When B1 zirconium nitride is calculated with r2SCAN meta-GGA, the ν (Hill average) is 0.253, the polycrystalline longitudinal sound velocity is 8.085 km s⁻¹, the polycrystalline transverse sound velocity is 4.651 km s⁻¹ and the elastic Debye temperature θD is 670.4 K. Experimentally, ZrN (Fm-3m) has a Poisson's ratio of 0.22 (sound velocity) and a Debye temperature of 515 K (B1, calorimetric, computed per mole of metal atoms only, low-temperature specific heat).
When chalcopyrite silver indium sulfide [I-42d] is calculated with HSE06 hybrid DFT, the theoretical band gap Eg is 1.55 eV. In experiments on it, the band gap is 1.87 eV (300 K).
We ran r²SCAN+D3(BJ)-ATM on CsHTe [P2_1/m] and found that its heat of formation is -0.68 eV/atom.
When Pd4NiCu3 [P4/mmm] is calculated with DFT-LDA, the magnetic moment per atom is 0.16 μB/atom.
When a two-dimensional crystal of Sb2S2Te (double layer, interlayer rotation 180°, S–S eclipsed across the interface) is calculated with r²SCAN+D3(BJ), the bilayer E_bind per unit area is 0.170 J m-2.
We ran HSE06 hybrid DFT on CaLaCuSe3 [P2_1/m] and found that its theoretical band gap Eg is 1.42 eV.
When AlB2-type LuB2 [P6/mmm] is calculated with SevenNet-0 (machine-learned potential), the arithmetic mean of the Voigt and Reuss shear moduli is 106.8 GPa, the VRH Young's modulus is 262.8 GPa, the C11 is 332.5 GPa, the C12 is 91.73 GPa, the C13 is 90.37 GPa and the C33 is 258.1 GPa.
We ran r2SCAN meta-GGA on Zr2PtCo3Ge4 [P-4m2] and found that its heat of formation is -0.48 eV/atom.
When zinc-blende ZnS [F-43m] is calculated with DD-PBE0, the theoretical band gap Eg is 3.45 eV. Experiment gives it a band gap of 3.68 eV (zincblende, 300 K).
When TaWAs2 [Pmc2_1] (periodic 1/1 multilayer) is calculated with PET-OMat-S (machine-learned potential), the elastic Debye temperature θD is 311.4 K.
We ran r2SCAN meta-GGA on CsRbAgCuTe2 [P3m1] (periodic 1/1 multilayer) and found that its directional harmonic mean hole mass ⟨1/mh*⟩⁻¹ is 0.197 m₀.
We ran mBEEF on TiMoS2TeSe [P3m1] (periodic 2/2 multilayer) (remark: doubtful: it includes the strain energy of another functional's geometry) and found that its heat of formation is -0.81 eV/atom.
We ran r2SCAN meta-GGA on Ca4CdSnPb [R-3m] (periodic 2/2 multilayer) and found that its theoretical band gap Eg is 0.00 eV.
When isoferroplatinum (FePt3) is calculated with WC (remark: not the ground state), the magnetic moment per atom is 1.07 μB/atom. When FePt3 (disordered, Fm-3m) is measured, the saturation moment per atom is 1 μB (disordered by plastic deformation, 24.9 at.% Fe).
When NbS2 (niobium disulfide) [R3m] is calculated with r²SCAN+rVV10 (remark: doubtful: it includes the strain energy of another functional's geometry), the heat of formation is -1.27 eV/atom. In the lab, NbS2 (phase not stated) shows a formation enthalpy of -356 kJ/mol (298.15 K).
When SrC2 [C2/m] is calculated with r2SCAN meta-GGA, the volume is 19.4 Å³ per atom. Experimentally, SrC2 (I4/mmm) has a volume of 19.09 Å³/atom (diffraction).
We ran rev-vdW-DF2 on 1T-ZrTe2 [P-3m1] and found that its heat of formation is -0.90 eV/atom. Experimentally, it has a formation enthalpy of -294.1 kJ/mol (powder, 298.15 K, fluorine combustion calorimetry).
When Cu6InSn [P-3m1] (2 + 2 superlattice) is calculated with SevenNet-0 (machine-learned potential), the volume is 14.4 Å³ per atom.
When TaCoCu2 [Pmmn] is calculated with EAM (force field), the volume is 12.6 Å³ per atom.
When CuInSeS [Pmm2] (periodic 1/1 multilayer) is calculated with BEEF-vdW, the heat of formation is -0.48 eV/atom.
When LaCoNi [Imma] is calculated with PET-OMat-S (machine-learned potential), the volume is 19.1 Å³ per atom.
When Li2Cd2Ag [P4/m] (periodic 1/1 multilayer) is calculated with DFT-LDA (remark: doubtful: it includes the strain energy of another functional's geometry), the heat of formation is -0.22 eV/atom.
When SrIr2B2 [Fddd] is calculated with r2SCAN meta-GGA, the volume is 15.4 Å³ per atom. Measurements on it find a volume of 15.19 Å³/atom (diffraction).
When Co4Pt2Al3Ga3 [Pmmm] (2 + 2 superlattice) is calculated with DFT (PBEsol), the volume is 12.4 Å³ per atom.
When Na2GeO3 (sodium germanate) [Cmc2_1] is calculated with DFT-LDA, the heat of formation is -2.03 eV/atom.
We ran DFT (PBEsol) on InAl2NAsP [Pc] (periodic 2/2 multilayer) and found that its volume is 19.3 Å³ per atom.
When Ga2AsP [Pmc2_1] (periodic 1/1 multilayer) is calculated with HSE06 hybrid DFT, the theoretical band gap Eg is 1.71 eV. When GaP0.5As0.5 (alloy, F-43m) is measured, the band gap is 2.05 eV.
When V2RuPt [Pmmm] (1 + 1 superlattice) is calculated with r2SCAN meta-GGA, the volume is 13.8 Å³ per atom.
We ran r2SCAN meta-GGA on MgHfNbC [P2/c] (periodic 2/2 multilayer) and found that its DOS within ~0.4 eV of EF is 0.544 states/eV per atom.
When RbKCu2C4 [P-4m2] (periodic 1/1 multilayer) is calculated with DFT-LDA (remark: doubtful: it relaxed to a cell whose proportions differ from the given one's by over 8%), the me* is 0.37 m₀.
We ran PBEsol+SOC on Hf2CuPd [P4mm] (1 + 1 superlattice) and found that its theoretical band gap Eg is 0.00 eV.
When Tl2Al2P2SbAs [Pm] (2 + 2 superlattice) is calculated with MS1, the volume is 26.8 Å³ per atom.